First-principles data

tetragonal Sn$_6$Ca$_{10}$F in I$\bar{4}$2m; r2SCAN meta-GGA; bulk modulus: 38 GPa
rhombohedral BiSb$_3$Te$_3$ in R$\bar{3}$m; r²SCAN+rVV10; bulk modulus: 34 GPa
monoclinic Ba$_2$CoB$_2$O$_6$ in C2/m; r²SCAN+U; bulk modulus: 70 GPa
tetragonal Pt$_4$IrRh$_3$ in I4/mmm; r2SCAN meta-GGA; bulk modulus: 288 GPa
cubic Ir$_6$Zr$_2$B in Fm$\bar{3}$m; r2SCAN meta-GGA; bulk modulus: 292 GPa
monoclinic MoCaO$_3$ in C2/c; r²SCAN+U; bulk modulus: 174 GPa
tetragonal Al$_2$CuMn in P4/mmm; r2SCAN meta-GGA; bulk modulus: 117 GPa
orthorhombic PbPdCa in Pnma; r2SCAN meta-GGA; bulk modulus: 65 GPa
monoclinic K$_2$Ni(CO$_3$)$_2$·4H$_2$O in P2$_1$/c; r²SCAN+U+rVV10; bulk modulus: 32 GPa
cubic GaY$_3$C in Pm$\bar{3}$m; r2SCAN meta-GGA; bulk modulus: 84 GPa
orthorhombic RuMo$_2$V$_3$ in Cmmm; r2SCAN meta-GGA; bulk modulus: 251 GPa
monoclinic CrP$_2$O$_7$ in P2$_1$; r²SCAN+U; bulk modulus: 70 GPa
perovskite TiYO$_3$ in Pnma; r²SCAN+U; bulk modulus: 188 GPa; vs experimental value: bulk modulus = 163 GPa (orthorhombic perovskite (GdFeO3 type), 295 K, synchrotron powder XRD in diamond-anvil cell)
tetragonal AlZnAu$_2$Ba in I$\bar{4}$m2; r2SCAN meta-GGA; bulk modulus: 59 GPa
RuSn2 in I4/mcm; r2SCAN meta-GGA; bulk modulus: 133 GPa
LiNbO3-type ZnPbO$_3$; r2SCAN meta-GGA; bulk modulus: 149 GPa